compound	space group	theory	bulk modulus [GPa]	measured
WMo<sub>2</sub>Si<sub>6</sub>	#21	PET-OMat-S+D3(BJ) (machine-learned potential)	223	-
ordered AlSb<sub>0.5</sub>As<sub>0.5</sub>	#115	PET-OMat-S (machine-learned potential)	57	-
rock-salt zirconium nitride	#225	MACE-MPA-0 (machine-learned potential)	250	bulk modulus = 216 GPa (single crystal, from measured single-crystal elastic constants)
YGaO<sub>3</sub>	#161	r2SCAN meta-GGA	152	-
Y<sub>2</sub>PN	#123	DFT-LDA	120	-
Mg<sub>3</sub>Cu<sub>5</sub>	#38	PET-MAD-S 1.6 (machine-learned potential)	83	-
HfSn<sub>2</sub>Se<sub>6</sub>	#12	PET-OMat-S+D3(BJ) (machine-learned potential)	36	-
Hf<sub>2</sub>TiVO<sub>8</sub>	#2	PET-OMat-S (machine-learned potential)	207	-
Zn<sub>4</sub>SeS<sub>2</sub>Te	#38	PET-MAD-S 1.6 (machine-learned potential)	62	-
Mg<sub>4</sub>SnSiO<sub>8</sub>	#216	MACE-MPA-0 (machine-learned potential)	158	-
TiW<sub>4</sub>	#12	MACE-MPA-0 (machine-learned potential)	296	-
Ga<sub>3</sub>Al<sub>3</sub>P<sub>4</sub>Sb<sub>2</sub>	#25	PET-MAD-S 1.6 (machine-learned potential)	67	-
HfZrTiN3	Imm2	PET-MAD-S 1.6 (machine-learned potential)	224	-
Sn<sub>4</sub>GeCSi<sub>10</sub>	#6	PET-OMAD-S (machine-learned potential)	75	-
Bi<sub>2</sub>Sb<sub>2</sub>Se<sub>3</sub>Te<sub>3</sub>	#8	MACE-MPA-0+D3(BJ) (machine-learned potential)	31	-
In6Al4As8SbP	P1	PET-MAD-S 1.6 (machine-learned potential)	59	-